Calculated properties

When RuRh4Al5 (space group P4/m, tetragonal) is calculated with PET-OMat-S (machine-learned potential), the volume is 13.5 Å3/atom.
When LiNO3 (space group R-3c) (-0.5% uniaxial strain along [11-20]) is calculated with DFT (PBEsol), the volume is 9.4 Å3/atom.
When 3C-aluminium nitride (-1% biaxial strain in the (111) plane) is calculated with PBE+D3(BJ)-ATM, the volume is 10.3 Å3/atom. Measurements on unstrained AlN (P63mc) find a volume of 10.43 Å³/atom (diffraction).
When GaAl5P3As3 (space group P3m1, trigonal) is calculated with DFT (PBEsol), the volume is 21.6 Å3/atom.
We ran SevenNet-l3i5 (machine-learned potential) on tungsten monocarbide (WC) (space group Cmcm, orthorhombic) (-1.2% uniaxial strain along [100]) and found that its volume is 11.0 Å3/atom. Experiment gives unstrained WC (P-6m2) a volume of 10.38 Å³/atom (300 K, diffraction).
When GaAlAs2 (space group P3m1, trigonal) is calculated with DFT (PBEsol), the volume is 22.8 Å3/atom.
When Sc2InN3 (space group I4/mmm, tetragonal) (+1.5% uniaxial strain along [110]) is calculated with DFT (PBEsol), the volume is 11.7 Å3/atom.
We ran r2SCAN meta-GGA on Ba2InPO6 (space group P4/mmm, tetragonal) and found that its volume is 13.2 Å3/atom.
When Ga2AlSb3 (space group P3m1) is calculated with PET-OMAD-S (machine-learned potential), the volume is 28.7 Å3/atom.
When In3AlN4 (space group P3m1, trigonal) is calculated with DFT (PBEsol), the volume is 14.2 Å3/atom.
We ran PBE+U on FeNO4 (space group Cmcm) and found that its volume is 10.1 Å3/atom.
When Ni2Cu3 (space group R-3m, rhombohedral) (+3% uniaxial strain along [0001]) is calculated with EAM (force field), the volume is 11.7 Å3/atom.
When 2H-CuAlO2 (space group P63/mmc) (+1.2% biaxial strain in the (0001) plane) is calculated with rigid-ion Morse (force field), the volume is 10.1 Å3/atom. When unstrained CuAlO2 (P63/mmc) is measured, the volume is 9.99 Å³/atom (diffraction).
When AgAu3InBi (space group P-6m2, hexagonal) is calculated with PET-OMat-S (machine-learned potential), the volume is 21.4 Å3/atom.
We ran PET-OMAD-S+D3(BJ) (machine-learned potential) on h-scandium mononitride (space group P6_3/mmc, hexagonal) and found that its volume is 12.8 Å3/atom. In the lab, ScN (Fm-3m) shows a volume of 10.94 Å³/atom (diffraction).
When WTi3Si4 (space group Pmm2, orthorhombic) (-0.5% uniaxial strain along [001]) is calculated with DFT (PBEsol), the volume is 14.5 Å3/atom.
We ran SevenNet-0 (machine-learned potential) on NiCuSn2 (space group P-3m1) and found that its volume is 18.3 Å3/atom.
We ran PET-MAD-S 1.6 (machine-learned potential) on LaNi2Si2 (space group I4/mmm, tetragonal) and found that its volume is 16.2 Å3/atom.
When BaSrMn2O6 (space group P-6m2, hexagonal) (no spin) is calculated with DFT (PBE), the volume is 13.0 Å3/atom.
When HfZrSi2O8 (space group P2) is calculated with DFT (PBE), the volume is 11.5 Å3/atom.
We ran SevenNet-l3i5 (machine-learned potential) on CuNi2O3 (space group C2/m, monoclinic) and found that its volume is 9.5 Å3/atom.
We ran PBE+D3(BJ) on 1T-vanadium dichloride (remark: not the ground state) and found that its volume is 21.1 Å3/atom.
We ran PET-OMat-S (machine-learned potential) on Pd4Se3S5 (space group R3) (+1% biaxial strain in the (10-10) plane) and found that its volume is 18.8 Å3/atom.
We ran PET-OMat-S (machine-learned potential) on Hf3VO8 (space group P-4m2, tetragonal) (at 6 GPa) and found that its volume is 10.5 Å3/atom.